Formula & Case & Theory & Remark & top zone-centre optical mode [cm^-1] & experiment \\
\hline
4H-SiC & +2.4% strain applied along the [1-100] axis & Vashishta (force field) & without LO-TO splitting & 1037 & unstrained SiC (3C (zinc blende), F-43m): highest zone-centre phonon = 797.5 cm⁻¹ (292 K, FTIR reflectance) \\